Formula & Symmetry & Case & Theory & Remark & Result & experimental value \\
\hline
trigonal Pb₃Si₅ & #156 & +1.5% shear deformation between [112̄0] and [11̄00] & DFT-LDA & - & D(E) averaged from about 0.2 eV below to about 0.2 eV above EF 0.264 states/eV per atom; E_strained − E_unstrained 0.336 meV per atom; shear stress τ 0.373 GPa & - \\
C15 NbCr₂ & #227 & (001) in-plane biaxial strain of +3% & DFT (PBEsol) & - & volume per atom 14 Å^3/atom & unstrained NbCr2 (Fd-3m): volume 14.13 Å³/atom (diffraction) \\
CaHfAu2Sn4 & P4/mmm & - & PET-OMAD-S (machine-learned potential) & - & B0 75 GPa & - \\
monoclinic W₂MoS₃Se₃ & #8 & (001) in-plane biaxial strain of -0.8% & PET-OMat-S+D3(BJ) (machine-learned potential) & - & volume per atom 19 Å^3/atom & - \\
HfTa2C3 & C2/m & - & PET-OMat-S (machine-learned potential) & without LO-TO splitting & highest phonon wavenumber at q = 0 (without LO–TO splitting) 692 cm-1 & - \\
rhombohedral In₂Ga₂AlSb₅ & #160 & - & DFT (PBE) & - & G_VRH 23.18 GPa; aggregate Young's modulus Y (VRH) 58.62 GPa; elastic stiffness c11 74.93 GPa; elastic stiffness c12 26.54 GPa; elastic stiffness c13 21.83 GPa; elastic stiffness c33 82.92 GPa & - \\
ZrSi2CGe2 & P3m1 & - & DFT (r2SCAN) & - & D(E) averaged from about 0.2 eV below to about 0.2 eV above EF 0.425 states/eV per atom & - \\
monoclinic HfPtS₂Se₂ & #6 & +2.25% shear deformation between [010] and [100] & DFT (PBEsol) & - & hole conductivity effective mass (directional harmonic mean) 0.616 m_0 & - \\
cubic BaB₆ & #221 & - & SevenNet-l3i5 (machine-learned potential) & without LO-TO splitting & highest phonon wavenumber at q = 0 (without LO–TO splitting) 1089 cm-1 & - \\
hexagonal Mo₃ReS₈ & #187 & uniaxial [11̄00] strain of -4.5% & PBE+D3(BJ) & - & ⟨ε⊥⟩ 0.932 % & - \\
tetragonal RbLiH₂ & #123 & - & PET-OMAD-S (machine-learned potential) & - & B0 17 GPa & - \\
tetragonal NbAs & #109 & - & DFT (PBE) & - & lowest zone-center optical phonon frequency (negative if imaginary) 143.2 cm-1 & - \\
rhombohedral Bi₂Sb₂Se₃Te₃ & #160 & (0001) in-plane biaxial strain of +1% & MACE-MPA-0+D3(BJ) (machine-learned potential) & - & E_strained − E_unstrained 1.117 meV per atom; average in-plane stress (tensile positive) 0.586 GPa & - \\
trigonal ScTa & #164 & - & DFT (PBEsol) & - & heat of formation 0.2 eV per atom & - \\
CsCl-type CsAu & #221 & - & r²SCAN+rVV10 & - & volume per atom 37 Å^3/atom & volume 38.71 Å³/atom (diffraction) \\
monoclinic La₃YO₆ & #6 & (001) in-plane biaxial strain of -1.5% & DFT (r2SCAN) & - & lattice constant a 5.954 angstrom; unit cell dimension b 3.820 angstrom; c-axis lattice parameter 6.820 angstrom; density 6.441 g/cc; nearest-neighbor distance averaged over all atoms 2.351 angstrom; minimum distance from Y to its nearest neighbors 2.238 angstrom & - \\
cubic Pb₂CaMoO₆ & #225 & - & DFT (PBE) & - & calculated electronic band gap 1.7 eV & - \\
monoclinic MnFe₂CoB₂ & #8 & +1.6% (001) biaxial strain, out-of-plane dimension fixed & DFT (PBE) & - & nearest-neighbor distance averaged over all atoms 2.149 angstrom; minimum distance from B to its nearest neighbors 2.109 angstrom; largest B–ligand distance in the first coordination shell 2.179 angstrom & - \\
tetragonal Ag₂CuAl₉ & #123 & +2.4% (001) biaxial strain, out-of-plane dimension fixed & EAM (force field) & - & E_strained − E_unstrained 11.72 meV per atom; average in-plane stress (tensile positive) 4.375 GPa & - \\
hexagonal WSi₂ & #180 & - & DFT (PBEsol) & without LO-TO splitting & highest phonon wavenumber at q = 0 (without LO–TO splitting) 419 cm-1 & WSi2 (I4/mmm): highest zone-centre phonon 450 cm⁻¹ (film, Raman scattering) \\
trigonal CdHg₃Zn₂Te₆ & #156 & - & SevenNet-l3i5 (machine-learned potential) & - & B0 36 GPa & - \\
trigonal Pb₂SnSe₃ & #164 & at 4 GPa & DFT (PBE) & - & calculated electronic band gap 0.0 eV & Pb2SnSe3 (alloy, Fm-3m): band gap 0.1 eV (film, doped, 2 K, infrared Landau-level magneto-spectroscopy) \\
trigonal Zr₂S₃Se & #156 & - & PET-OMat-S+D3(BJ) (machine-learned potential) & - & elastic stiffness c44 14.46 GPa; Poisson's ratio from the Hill-averaged bulk and shear moduli 0.222 & - \\
tetragonal Hg₃BN₃ & #123 & - & PET-OMat-S (machine-learned potential) & - & elastic stiffness c11 150.7 GPa; elastic stiffness c12 71.10 GPa; elastic stiffness c13 55.47 GPa; elastic stiffness c33 134.7 GPa; elastic stiffness c44 19.51 GPa & - \\
HgTe & P3221 & -2% biaxial strain in the (0001) plane & DFT (PBE) & - & calculated electronic band gap 0.5 eV & unstrained HgTe (phase not stated): band gap 0.0 eV (zero-gap material) \\
SnSi6Ge7 & C2 & +1% biaxial strain in the (100) plane & DFT (PBEsol) & - & E_strained − E_unstrained 2.018 meV per atom; average in-plane stress (tensile positive) 1.443 GPa & - \\
rhombohedral BiSb & #160 & - & DFT (PBE) & without LO-TO splitting & highest phonon wavenumber at q = 0 (without LO–TO splitting) 127 cm-1 & - \\
trigonal WMoS₂Te₂ & #156 & (0001) in-plane biaxial strain of -3% & DFT-LDA & - & calculated electronic band gap 0.0 eV & - \\
B2 NiMn & - & - & DFT (PBEsol) & - & net magnetization 2.1 μB/atom & - \\
trigonal Cd₂Zn₂S₃Se & #156 & (0001) in-plane biaxial strain of +0.5% & DFT (PBEsol) & - & calculated minimum direct band gap 0.780 eV & - \\
monoclinic Y₂GeO₅ & #15 & (001) in-plane biaxial strain of +0.8% & PET-OMAD-S (machine-learned potential) & - & E_strained − E_unstrained 1.122 meV per atom; average in-plane stress (tensile positive) 1.571 GPa & - \\
Na3NbO8 & I-42m & - & WC & doubtful: it includes the strain energy of another functional's geometry & heat of formation -1.4 eV per atom & - \\